First-principles data

We ran HISS on Ga5RhZr3 [P31m, #157] and found that its DOS within ~0.4 eV of E_F is 0.291 states/eV per atom.
When Al4BaO8Sr [P-31m, #162] is calculated with hybrid DFT (HSE06), the computed largest E_g near the Fermi energy is 6.204 eV and the computed E_gap (HOMO-LUMO) is 6.204 eV.
We ran hybrid DFT (HSE06) on Pb substituting for Bi in Pt5GaBi [P4/mmm] (1 in 4) and found that its ΔE_sub is 0.0 eV.
When Pd4Sb2Y [P42/mnm, #136] is calculated with SevenNet-0 (machine-learned potential), the lowest zone-center optical phonon frequency (negative if imaginary) is 24.54 cm-1.
We ran DFT (r2SCAN) on the (010) surface plane of CuNbO3 [P-1, #2] (18.0 Å thick layer) and found that its computed minimum direct energy gap is 1.246 eV. As measured, bulk CuNbO3 (C2/m) has a smallest direct gap of 2.09 eV (powder, diffuse reflectance).
When a neutral S-on-Te antisite (site 1 of 2) in Zn4SSeTe2 [R3m] (32-atom cell, from the pure elements) is calculated with vdW-DF3-opt1 (remark: doubtful: it includes the strain energy of another functional's geometry), the defect formation energy is -0.8 eV.
We ran r2SCAN+D3(BJ) on a N atom occupying an O lattice site (site 3 of 6) in Ca7CuO12Pt2 [C2, #5] (site fraction 1/24) and found that its total magnetization of the cell is 1 μB and its maximum local spin moment is 0.623 μB.
When the (110) surface plane of CsCl-type AsU (9.8 Å thick layer) is calculated with HSEsol, the computed E_gap is 0.0 eV. Experiment gives bulk AsU (Fm-3m) a band gap of 0 eV (a metal, no gap).
We ran hybrid DFT (HSE06) on a neutral vacancy on the Ba sublattice (14-fold site) in Ba4BiOTe [P21/m, #11] (28 atoms/cell) and found that its DOS within ~0.4 eV of E_F is 0.448 states/eV per atom.
We ran DFT (PBEsol) on the (110) surface plane of BaGeP2 [I-42d, #122] (20.3 Å thick layer) and found that its computed minimum direct energy gap is 0.886 eV.
When the (100) surface plane of Cu2GaInSe2Te2 [C2, #5] (11.8 Å thick layer) is calculated with HISS+SOC, the IP is 5.5 eV.
When an In atom occupying a Cd lattice site in Ag2CdSe4Sn [Pm, #6] (site fraction 1/4) is calculated with hybrid DFT (HSE06) (remark: doubtful: it includes the strain energy of another functional's geometry), the ΔE_sub is -0.5 eV.
We ran r2SCAN+SOC on a P atom occupying a Ge lattice site (site 3 of 6) in CGe3Si3Sn [Pm, #6] (site fraction 1/12) (remark: doubtful: it includes the strain energy of another functional's geometry) and found that its ΔE_sub is -0.1 eV.
When Cd substituting for Hg in Mg3HgSe4 [Pmn21] (1 in 4) is calculated with PBEsol+D3(BJ), the computed largest E_g near the Fermi energy is 1.639 eV and the computed E_gap (HOMO-LUMO) is 1.639 eV.
When neutral antisite Sc on the Ga sublattice in Ga3PdRh2Sc3 [P31m, #157] (27-atom supercell, referenced to the pure elements) is calculated with PET-OMat-S (machine-learned potential), the defect formation energy is 0.4 eV.
When Ca2MnRe3O16 [Cm] is calculated with PET-OMAD-S+D3(BJ) (machine-learned potential), the bulk elastic modulus is 23 GPa.
When a neutral vacancy on the Hf sublattice (site 2 of 3) in C5Hf6 [R-3m, #166] (33-atom supercell, C-rich conditions) is calculated with DFT (r2SCAN), the defect formation energy is 1.6 eV.
We ran hybrid DFT (HSE06) on the (010) surface plane of Cd2Cs2SnTe4 [C2/m, #12] (9.3 Å thick layer) and found that its computed minimum direct energy gap is 1.836 eV.
When CsCl-type InLa [Pm-3m, #221] is calculated with OFR2, the DOS within ~0.4 eV of E_F is 0.669 states/eV per atom.
When CoNi7 [P-6m2, #187] is calculated with DFT (r2SCAN), the lattice parameter along the a axis is 4.916 Å and the c-axis length is 4.034 Å.
We ran TASK on neutral antisite vanadium on the W sublattice in V4WZr [F-43m, #216] (24 atoms/cell) and found that its DOS within ~0.4 eV of E_F is 1.319 states/eV per atom.
We ran rSCAN on N4OSr8 [F-43m, #216] (remark: doubtful: it includes the strain energy of another functional's geometry) and found that its formation energy per atom is -1.0 eV/atom.
We ran DFT (PBEsol) on the (110) surface of IrCuAl2 [Cmme] (8.6 Å film) and found that its γ_surf is 1.8 J m-2.
We ran DFT (r2SCAN) on a neutral vacancy on the Si sublattice in CoRuSi2Ta2 [R-3m, #166] (24-atom supercell, referenced to the pure elements) and found that its defect formation energy is 1.8 eV.